* tetragonal perovskite potassium manganese fluoride [I4/mcm], +3% [001] uniaxial strain: HSE12 (remark: not the ground state) magnetic moment 1.00 μB per atom
* La2YMn4Sn4 [Immm]: MS0 (remark: not the ground state) magnetic moment 1.44 μB per atom
* Mn2Au4Cu3 [C2/m]: PBEsol magnetic moment 0.90 μB per atom
* UCoSn5 [P4/mmm]: PBEsol (remark: doubtful) magnetic moment 0.33 μB per atom
* YFe2C6 [P6/mmm], at the lattice parameters of YFe2O6: r2SCAN magnetic moment 0.73 μB per atom
* V2ReS4Se2 [P3m1]: HSE06+D3(BJ) magnetic moment 0.33 μB per atom
* CsYMnCl6 [P-31c]: HSE06 magnetic moment 0.56 μB per atom
* HfTaTi2O8 [C2/m], +4.5% equibiaxial strain in (001), other strain components zero: PBEsol magnetic moment 0.08 μB per atom
* CoNi2Cd [P4/mmm]: PBEsol magnetic moment 0.66 μB per atom
* UPdZn4 [F-43m]: PBEsol+SOC magnetic moment 0.41 μB per atom
* RuCo3GeSi3 [R3]: PBEsol magnetic moment 0.11 μB per atom
* MnSnF6 [P-1]: r2SCAN magnetic moment 0.00 μB per atom
* FeCo2PtN [P4/mmm]: rMS-RPBEl magnetic moment 1.26 μB per atom
* FeGaO4 [I4_1md], +1.6% equibiaxial strain in (001), other strain components zero: PBEsol magnetic moment 0.00 μB per atom
* C10H24Cu2N4O8 [P-1], at a pressure of 8 GPa: LDA (remark: not the ground state) magnetic moment 0.00 μB per atom
* L12 Fe3Pt [Pm-3m], +0.5% biaxial strain in the (111) plane: r2SCAN magnetic moment 2.32 μB per atom; vs measured: unstrained Fe3Pt (Cu3Au (L1_2) type, ordered, Pm-3m): saturation moment per atom = 2.2 μB (extrapolated to 0 K, magnetization)
* manganese disulfide [P-3m1], +1.2% isotropic strain within the (0001) plane: LDA magnetic moment 0.80 μB per atom
* Rb4IrS4 [C2/m]: HSE06 (remark: not the ground state) magnetic moment 0.33 μB per atom
* Hf2VTe6 [C2/m]: HSE06+D3(BJ) magnetic moment 0.17 μB per atom
* CoPd5 [R32]: rSCAN magnetic moment 0.66 μB per atom
* NbMn2Te6 [C2/m], +1.6% isotropic strain within the (010) plane: optB88-vdW magnetic moment 0.47 μB per atom
* VPt4Se10 [C2/m]: r2SCAN+rVV10 magnetic moment 0.10 μB per atom
* CrPt12Zn3 [P4/mmm], -1% biaxial strain in the (001) plane: r2SCAN magnetic moment 0.17 μB per atom
* MnCo2Pd9 [P4/mmm]: HSE06 magnetic moment 1.00 μB per atom
* LiLa2FeO6 [R-3]: r2SCAN+rVV10 (remark: not the ground state) magnetic moment 0.30 μB per atom
* ZrMn4In [F-43m], ++−− spin pattern: HSE06 magnetic moment 0.00 μB per atom
* Fe5Pt2PdNi2 [P4/mmm], +2.4% equibiaxial strain in (100), other strain components zero: r2SCAN magnetic moment 1.76 μB per atom
* VCo2Ga [P4/mmm], P4/mmm order with 67% unlike pairs: BEEF-vdW magnetic moment 0.50 μB per atom; vs measured: VCo2Ga (Fm-3m): saturation moment per atom = 0.48 μB
* MnNi5Fe2 [I4/mmm]: TM magnetic moment 1.49 μB per atom
* Cr3NbHf2N6 [P3m1], at a pressure of 7.5 GPa: HSEsol magnetic moment 0.61 μB per atom
* FeZnPb2O6 [R3]: TASK magnetic moment 0.41 μB per atom
* TiNbO4 [I-4m2]: SCAN magnetic moment 0.12 μB per atom